Computed values

Formula & Symmetry & System & Method & Remark & Result & observed \\
\hline
CdHgBeTe₃ & #156 & uniaxial strain ∥ [11̄00]: +0.75% & TPSS & - & computed band gap 0.53 eV & - \\
LiSnBi & #216 & - & PBEsol & - & density of states within about 0.2 eV of the Fermi level 0.359 states/eV per atom; mean Fermi velocity 6.055 10⁵ m/s & - \\
Li₂AgAl & #216 & - & PBEsol & - & elastic constant C44 52.12 GPa; Poisson's ratio (Hill average) 0.268; longitudinal speed of sound in a polycrystal 4.856 km/s; transverse speed of sound in a polycrystal 2.736 km/s; elastic Debye temperature 366.7 K & - \\
cubic BaTiO3 & Pm-3m & - & PBE & - & energy relative to the P4mm structure 10.07 meV/atom & - \\
ordered Ta₀.₅Nb₀.₅O₂ & #113 & - & r2SCAN+rVV10 & doubtful: it includes the strain energy of another functional's geometry & formation energy -2.87 eV per atom & - \\
ordered Si₂.₅Ge₀.₅C₂ & #44 & uniaxial strain ∥ [010]: -2% & rev-vdW-DF2 & - & density of states within about 0.2 eV of the Fermi level 0.072 states/eV per atom & - \\
sillimanite (Al₂SiO₅) & #62 & uniaxial strain ∥ [001]: +1% & PBEsol & - & hole mass (harmonic mean over directions) 2.391 m_e; energy relative to the unstrained cell 0.655 meV/atom; uniaxial stress, positive in tension 2.244 GPa & - \\
cubic ReO3 & Pm-3m & +1% uniaxial strain along [001] & r2SCAN & - & volume 13.5 Å³ per atom & unstrained ReO3 (Pm-3m): volume 13.02 Å³/atom (diffraction) \\